Sc2TiRu3Si3 in Amm2 by mBEEF => density of states within about 0.2 eV of the Fermi level 0.312 states/eV per atom
PdAuAgIn in Pmmm, No. 47 by TPSS => energy of formation -0.28 eV per atom
CaCoF6 in R-3m, No. 166 by r²SCAN+rVV10 => largest spin moment on one atom 3.464 μB
TiNbC2 in R3m, No. 160 by hybrid DFT (HSE06) => volume 10.8 Å³ per atom
AlPOTeSe2 in P1, No. 1 by DFT (PBEsol) => hole mass (harmonic mean over directions) 0.822 m_e, shear modulus (Hill average) 14.59 GPa, Young's modulus (Hill average) 35.72 GPa, highest zone-centre vibration of the computed cell 922.8 cm⁻¹, energy of mixing from AlPOSe3 and AlPOTe3 in the P1 structure 9.324 meV/atom, Poisson's ratio (Hill average) 0.224
Mg2YIr2 in I4/mmm, No. 139 by hybrid DFT (HSE06) => energy of formation -0.47 eV per atom
InBiO4 in Cmmm, No. 65, (001) plane strained biaxially by -0.75% by DFT (PBEsol) (remark: doubtful) => lowest optical phonon at the zone centre (negative if imaginary) 45.75 cm⁻¹
InAlTe3 in C2/m, No. 12 by r²SCAN+D3(BJ) => volume 33.6 Å³ per atom
Sr3Bi2Se6 in R-3m, No. 166 by TASK => calculated band gap 1.54 eV
chalcopyrite CuAlSe2 by DFT (LDA) (remark: without LO-TO splitting) => top optical phonon 366 cm⁻¹
Ta2TiSiC4 in P3m1, No. 156 by hybrid DFT (HSE06) => calculated band gap 0.00 eV
VW2CN2 in C2, No. 5, 15 GPa by DFT (PBEsol) => density of states within about 0.2 eV of the Fermi level 0.329 states/eV per atom
Sc2NiGa3 in P3m1, No. 156 by HISS => volume 17.0 Å³ per atom
La3Bi6SbAs2 in C2/m, No. 12, (010) plane strained biaxially by -1% by hybrid DFT (HSE06) => volume 28.4 Å³ per atom
TiPtS2Se2 in P3m1, No. 156, uniaxially strained by -3% along [1-100], zero transverse strain by r²SCAN+D3(BJ) => lowest optical phonon at the zone centre (negative if imaginary) 31.55 cm⁻¹
CsCl-type PdIn, [111] axis strained uniaxially by +2.25% by LAK => calculated band gap 0.00 eV [experiment: unstrained PdIn (B2, Pm-3m): band gap 0 eV (a metal, no gap)]
Sc2Se3 in C2/m, No. 12 by GAM (remark: doubtful) => mean electron mass 0.98 electron masses
sudovikovite (PtSe2) by rVV10 => volume 21.8 Å³ per atom [experiment: volume 20.18 Å³/atom (diffraction)]
Fe2P2O7 in C2/m by DFT (r2SCAN) (remark: doubtful: the run may have ended in a false, metastable or unconverged electronic or spin state; without LO-TO splitting) => top optical phonon 1154 cm⁻¹
cubic ZnS, [110] axis strained uniaxially by +1% by DFT (LDA) => energy relative to the unstrained cell 0.487 meV/atom, uniaxial stress, positive in tension 1.034 GPa
Li3Sc3Ag3AlGa2 in Imm2, No. 44 by DFT (PBEsol) => energy of formation -0.40 eV per atom
Ba3SrTa2O9 in P-3m1, No. 164, (0001) plane strained biaxially by +2% by DFT (r2SCAN) => calculated band gap 3.76 eV
Ca5SeS3Te in Cm by DFT (PBEsol) => shear modulus (Hill average) 35.50 GPa, Young's modulus (Hill average) 87.21 GPa, Poisson's ratio (Hill average) 0.228, longitudinal speed of sound in a polycrystal 5.461 km/s, transverse speed of sound in a polycrystal 3.240 km/s
ScInOSe2 in P4/nmm, No. 129 by hybrid DFT (HSE06) => calculated band gap 0.00 eV
Ge4F4I3Br in Cm, No. 8 by rVV10 => energy of formation -1.46 eV per atom
W4S3Se5 in P3m1, No. 156 by HSE06+D3(BJ) => calculated band gap 1.04 eV
HfTiSe2Te2 in P-3m1, No. 164, [11-20] axis strained uniaxially by +0.5% by BEEF-vdW => density of states within about 0.2 eV of the Fermi level 0.485 states/eV per atom, energy relative to the unstrained cell 0.076 meV/atom, uniaxial stress, positive in tension 0.351 GPa
BaBiPO6 in P312, No. 149 by DFT (PBEsol) (remark: without LO-TO splitting) => top optical phonon 694 cm⁻¹
Li3H2F in Immm, No. 71 by AK13 => mean electron mass 0.89 electron masses
Rb2LiIrBr6 in P-3m1 by DFT (PBEsol) (remark: without LO-TO splitting) => top optical phonon 274 cm⁻¹
Ba3SrAsSe2I in Pm, No. 6 by MS2 (remark: doubtful: it includes the strain energy of another functional's geometry) => energy of mixing from Ba4AsSe2I and Sr4AsSe2I in the P2/m structure 10.86 meV/atom
ScInN2 in P-3m1 by DFT (PBEsol) (remark: without LO-TO splitting) => top optical phonon 621 cm⁻¹